DFT results

When MnB2 (manganese diboride) in P6/mmm, hexagonal (in the unit cell of NbB2) is calculated with HSE06 hybrid DFT, the mean density of states in a window of roughly ±0.2 eV centred on E_F is 0.259 states/eV per atom, the near-E_F spin polarization is 28.16 % and the largest local spin magnetic moment μ_spin is 4.015 μ_B. In the lab, unstrained MnB2 (P6/mmm) shows an ordered moment of 2.6 μB (for Mn, 77 K).

We ran SevenNet-0 (machine-learned potential) on Cd2ZnSe2Te in I-4m2, tetragonal and found that its bulk modulus B is 44 GPa.

We ran DFT (PBEsol) on Ta5Sn2C3 in R-3m, rhombohedral and found that its volume per atom is 14 A^3/atom.

We ran DFT (PBEsol) on Ga2In2B2AsSb5 in Pmm2, orthorhombic (under an applied pressure of 3 GPa) and found that its volume per atom is 24 A^3/atom.

When HfBi2Sb in Cmc21 is calculated with r2SCAN meta-GGA, the bulk modulus B is 70 GPa.

We ran r2SCAN meta-GGA on Cs2Te5 in C2/m and found that its volume per atom is 44 A^3/atom.

We ran HSE06+D3(BJ) on TaS2 (tantalum disulphide) in Pa-3, cubic and found that its formation energy is -0.8 eV atom⁻¹. When TaS2 (P63/mmc) is measured, the formation enthalpy is -354 kJ/mol (powder, Kubaschewski's thermochemical tables).

We ran DFT (PBEsol) on WCo2 in Fd-3m, cubic (without spin polarization) and found that its a-axis length is 6.529 Å, its ρ is 14.40 g/cm³ and its average nearest-neighbour interatomic distance is 2.441 Å.

When UPtGa5 in P4/mmm, tetragonal is calculated with HSEsol, the near-E_F spin polarization is -5.30 %.

When FeIr4 in C2/m, monoclinic ((001) in-plane biaxial strain of -3%, no out-of-plane cell relaxation) is calculated with DFT (PBEsol), the average nearest-neighbour interatomic distance is 2.579 Å, the smallest first-neighbour distance of iron is 2.584 Å and the d_max from Fe to its first coordination shell is 2.666 Å.

We ran DD-r²SCANH on AgSbS16F6 in C2/c, monoclinic (under an applied pressure of 1 GPa) and found that its calculated minimum vertical band gap is 4.338 eV.

We ran mBJ on Sc2GeS4 in Fd-3m, cubic and found that its electron effective mass m* is 0.78 m_e.

When Ti3Ni4 in I4/mmm, tetragonal (in the unit cell of Ti3Pd4) is calculated with GAM, the mean density of states in a window of roughly ±0.2 eV centred on E_F is 1.499 states/eV per atom.

We ran OFR2 on Hg2ZnTe3 in Immm, orthorhombic (remark: doubtful: it includes the strain energy of another functional's geometry) and found that its formation energy is -0.1 eV atom⁻¹.

We ran r2SCAN meta-GGA on Cs2TlCl3 in Immm, orthorhombic (in the unit cell of Cs2TlBr3) and found that its calculated minimum vertical band gap is 4.535 eV.

When Ba2CuNi3P8 in P-4m2, tetragonal is calculated with HLE17, the mean density of states in a window of roughly ±0.4 eV centred on E_F is 0.320 states/eV per atom.